## monoclinic SnGeSi4N8 (Pm)
GLLB-SC results
theoretical min. direct gap: 4.531 eV

## rhombohedral ScGaN2 (R-3m)
PBE results
remark: doubtful: it includes the strain energy of another functional's geometry
ΔE_f: -0.93 eV/atom

## hexagonal chromium disilicide (P6422), ε_biax = -1.5% in the (0001) plane
PBE results
V/N: 11.7 Å³ per atom
observed: unstrained CrSi2 (P6422): volume = 12.02 Å³/atom (diffraction)

## Hf3Sn3N8 (R-3m)
PBEsol results
average electron effective mass: 0.50 m_e

## cubic GdAl12Pb16 (I-43m)
PBE+U results
largest on-site spin moment: 6.980 μ_B

## tetragonal Cs2Rb2Cl3Br (P4mm), ε_biax = -0.8% in the (100) plane
PBE+D4 results
E_strain: 0.450 meV/atom
average in-plane stress (tensile positive): -0.264 GPa

## Pt2GeSi (P4/mmm), at 8 GPa
r²SCAN results
V/N: 14.7 Å³ per atom

## PbS (P63mc)
LDA results
theoretical E_gap: 1.07 eV
observed: PbS (Fm-3m): band gap = 0.42 eV (300 K)

## perovskite barium zirconium trisulfide, ε_biax = +3% in the (100) plane
vdW-DF-cx results
theoretical E_gap: 0.81 eV
observed: unstrained BaZrS3 (Pnma): band gap = 1.92 eV (single crystal, 295 K, band-to-band photoluminescence)

## hexagonal YRu3Si2 (P6/mmm), ε_biax = -0.5% in the (11-20) plane
PBEsol results
V/N: 15.6 Å³ per atom

## monoclinic TiVO4 (C2/c)
revPBE results
DOS within ~0.4 eV of E_F: 0.345 states/eV per atom
near-E_F spin polarization: 93.16 %
largest on-site spin moment: 1.113 μ_B

## monoclinic RuNiSi2 (P21), under uniaxial strain of -2% in the [001] direction
MACE-MPA-0 (machine-learned potential) results
remark: without LO-TO splitting
highest optical phonon frequency at Γ: 379 cm^-1

## trigonal InGaAl2N4 (P3m1), under uniaxial strain of +2% in the [0001] direction
LDA results
theoretical E_gap: 1.00 eV

## Ni3In (Pm-3m)
PBE results
net spin moment: 0.17 μB per atom

## trigonal Ga4TeSe3 (P3m1), ε_biax = +1.6% in the (0001) plane
HSE06@PBE results
theoretical min. direct gap: 0.667 eV

## trigonal Al3As2Sb (P3m1)
PBE results
V/N: 26.0 Å³ per atom